Calculated properties

- ZrSn2Se6 in C2/m: LDA volume 24.6 Å³/atom
- SnCd₂O₄ in Pbam, orthorhombic: MACE-MPA-0 (machine-learned potential) volume 13.2 Å³/atom [measured: volume = 12.51 Å³/atom (diffraction)]
- ZnIr₂Hf in Fm-3m, cubic: HISS volume 15.2 Å³/atom
- TeBr₃ in Cm, monoclinic, under 1 GPa pressure: r2SCAN+D4 volume 32.2 Å³/atom